Calculated properties

Calculations on Ba3(AsO4)2 (R-3m) with r2SCAN yield an εs of 18.5.
With r2SCAN+U and PBEsol+U, we obtain for Cu2FeSnS4 (P-42m) an εs of 13.5.
Calculations on orthorhombic BaSi2O5 with r2SCAN yield an εs of 7.7. Experimentally, it has a static permittivity of 6.7 (polycrystal, 92% dense, Hakki-Coleman resonator).
Calculations on SrSnS2 (P21/c) with r2SCAN and r2SCAN+rVV10 yield an εs of 17.6.
With r2SCAN, we obtain for tetragonal SrZrN2 (P4/nmm, tetragonal) an εs of 26.7.
With r2SCAN, we obtain for rhombohedral CoAuS2 (R-3m, rhombohedral) an εs of 13.7.
With r2SCAN and r2SCAN+rVV10, we obtain for rhombohedral SnSb2Te4 (R-3m, rhombohedral) an εs of 285.0.
Calculations on hexagonal KCuSe (P63/mmc, hexagonal) with r2SCAN yield an εs of 9.6.
Calculations on InRuF6 (R-3) with r2SCAN and HSE06 yield an εs of 5.3.
With r2SCAN, we obtain for monoclinic Bi5CuS8 (C2, monoclinic) an εs of 96.5.
With r2SCAN, we obtain for monoclinic CuNbO3 (C2/m, monoclinic) an εs of 18.3.
With r2SCAN and r2SCAN+rVV10, we obtain for orthorhombic HfSnS3 (Pnma, orthorhombic) an εs of 20.6.
Calculations on monoclinic MoO(P2O7) (C2/m, monoclinic) with r2SCAN and r2SCAN+rVV10 yield an εs of 11.7.
With r2SCAN, we obtain for diopside (CaMgSi2O6) an εs of 8.1. Experiment gives it a static permittivity of 7.16 (diopside, 60 Hz, 250 mesh powder in liquid, powder in dielectric liquid).
With r2SCAN, we obtain for monoclinic Dy2W3O12 (C2/c, monoclinic) an εs of 10.8.
With r2SCAN+U+rVV10 and HSE06, we obtain for rhombohedral Rb4MnBr6 (R-3c, rhombohedral) an εs of 5.8.